Simulation summary

At the DFT (PBEsol) level, Zr₂PtNiGe₂ (R3m, no. 160) (remark: without LO-TO splitting) shows a highest Γ-point phonon frequency of 246 cm⁻¹.

At the DFT (PBEsol) level, NaC (sodium carbide) (P-6m2, no. 187) shows an average DOS within approximately ±0.2 eV of the Fermi level of 0.716 states/eV per atom, a mean Fermi velocity ⟨vF⟩ of 4.963 10⁵ m/s and an energy relative to the I41/acd phase of 2100 meV atom⁻¹.

According to HSE06+D3, C₄H₆N₄O₃Se₂ (P-1, no. 2) has a length of lattice vector a of 5.473 angstrom, a b-axis length of 8.980 angstrom, a lattice parameter c of 9.577 angstrom, a D_calc of 2.413 g/cm^3, an average nearest-neighbor distance of 1.257 angstrom and a minimum distance from O to its nearest neighbors of 1.235 angstrom.

According to hybrid DFT (HSE06), Ni2AlIn (Pmma) has an atomic volume of 15.4 Å³ per atom.

According to DFT (r2SCAN), Sr₂PtAuIn₁₂ (I4/mmm, no. 139) has a D_calc of 7.654 g/cm^3, an average nearest-neighbor distance of 2.898 angstrom, a length of lattice vector a of 6.769 angstrom, a lattice parameter c of 18.42 angstrom and a d_avg (In site to first-shell neighbours) of 3.077 angstrom.

According to hybrid DFT (HSE06), stannite copper zinc germanium selenide (I-42m, no. 121) (+3% uniaxial strain along [110]) has an atomic volume of 22.4 Å³ per atom. Measurements on unstrained Cu2ZnGeSe4 (I-42m) find a volume of 21.73 Å³/atom (diffraction).

At the N12 level, Co₃GaAl₂ (I4/mmm, no. 139) (I4/mmm order with 67% unlike pairs) shows an average DOS within approximately ±0.4 eV of the Fermi level of 0.541 states/eV per atom and an E − E(P4/mmm ordering) of 4.097 meV atom⁻¹.

At the SevenNet-l3i5 (machine-learned potential) level, BaSr3Au4Si4 (C2/m) shows an atomic volume of 25.9 Å³ per atom.